{"compound": "europium zinc phosphide Eu2Zn2P3", "space_group": "C2/m", "method": "PBE+U", "volume [Å³ per atom]": 21.6, "measured": "volume 21.38 Å³/atom (200 K, diffraction)"}
{"compound": "NiAgCu2", "space_group": "I-4m2", "system": "+1.2% uniaxial strain along [110]", "method": "DFT-r2SCAN", "volume [Å³ per atom]": 12.7}
{"compound": "InAlP2", "space_group": "P-4m2", "system": "+2% uniaxial strain along [001]", "method": "DFT-PBEsol", "volume [Å³ per atom]": 22.9}
{"compound": "magnesium aluminum nitride Mg3Al2N4", "space_group": "C2/c", "system": "uniaxial strain ∥ [100]: -1.2%", "method": "DFT-r2SCAN", "volume [Å³ per atom]": 10.7}